[SCAN] zinc-blende Si0.5Ge0.5, (110) biaxial strain, ε = +1.2%: volume per atom = 21.7 Å³/atom
[DFT (PBEsol)] BiTaO4 (space group Cmmm): volume per atom = 14.1 Å³/atom [measured: BiTaO4 (Pnna): volume 13.72 Å³/atom (diffraction)]
[MACE-MPA-0 (machine-learned potential)] filled skutterudite LaFe4P12, (001) biaxial strain, ε = -0.5%: volume per atom = 14.0 Å³/atom [measured: unstrained LaFe4P12 (Im-3): volume 14.13 Å³/atom (diffraction)]
[DFT (PBE)] NiPd (space group P-6m2, No. 187): volume per atom = 13.4 Å³/atom
[PET-OMat-S (machine-learned potential)] L10 NiFe, (110) biaxial strain, ε = +1%: volume per atom = 11.3 Å³/atom [measured: unstrained NiFe (P4/mmm): volume 11.49 Å³/atom (diffraction)]
[DFT-LDA] Si3C2Ge (space group P3m1): volume per atom = 12.7 Å³/atom
[PET-MAD-S 1.6 (machine-learned potential)] ScGaInAlO6 (space group Cm): volume per atom = 11.8 Å³/atom
[DFT (PBE)] ScVSi2 (space group Pmc2_1, No. 26), +3% axial strain in the [001] direction: volume per atom = 15.6 Å³/atom
[rev-vdW-DF2] MoReS4 (space group P-6m2, No. 187): volume per atom = 17.7 Å³/atom
[PBE+D3(BJ)] Mo3ReS8 (space group Imm2), +2% biaxial strain in the (001) plane: volume per atom = 17.7 Å³/atom
[DFT (PBEsol)] YSi2NbO8 (space group I-4, No. 82): volume per atom = 9.9 Å³/atom
[r2SCAN meta-GGA] Ga2CO (space group P3m1, No. 156): volume per atom = 12.3 Å³/atom
[DFT (PBE)] LaLuAl2O6 (space group P-3m1, No. 164), (11-20) biaxial strain, ε = +2.25%: volume per atom = 13.0 Å³/atom
[PET-OMat-S (machine-learned potential)] MgHgZn4S6 (space group R3m, No. 160): volume per atom = 21.7 Å³/atom
[PET-MAD-S 1.6 (machine-learned potential)] rock-salt SnTe (space group Fm-3m), +2% biaxial strain in the (110) plane: volume per atom = 33.4 Å³/atom [measured: unstrained SnTe (Fm-3m): volume 31.11 Å³/atom (diffraction)]
[GFN1-xTB (tight binding)] MoSi3C4 (space group P3m1, No. 156): volume per atom = 12.0 Å³/atom
[DFT-LDA] Sc3Ga2N5 (space group I4/mmm): volume per atom = 10.3 Å³/atom
[DFT (PBEsol)] MgZnSeTe (space group R3m, No. 160): volume per atom = 21.9 Å³/atom
[DFT-LDA] PbZnTe2 (space group P63mc): volume per atom = 31.9 Å³/atom
[PET-MAD-S 1.6 (machine-learned potential)] PtNiGeSi (space group Pmc2_1, No. 26): volume per atom = 14.2 Å³/atom
[Stillinger-Weber (force field)] CdZnSSe (space group P3m1, No. 156), 6 GPa: volume per atom = 21.8 Å³/atom
[DFT (PBEsol)] lutetium fluoride (space group P-3m1, No. 164), 8 GPa (remark: doubtful): volume per atom = 12.3 Å³/atom
[GFN1-xTB (tight binding)] ordered Si0.1Ge0.9 (space group R3m, No. 160): volume per atom = 24.1 Å³/atom
[r2SCAN meta-GGA] hcp nickel, 4.5 GPa: volume per atom = 10.4 Å³/atom [measured: Ni (Fm-3m) at ambient pressure: volume 10.94 Å³/atom (293 K, diffraction)]